RbScHBP2O9 (P-1): theory against experiment

Volume: calculated: r²SCAN 12.39 Å³/atom | expt.: 12.35 Å³/atom (293 K, diffraction)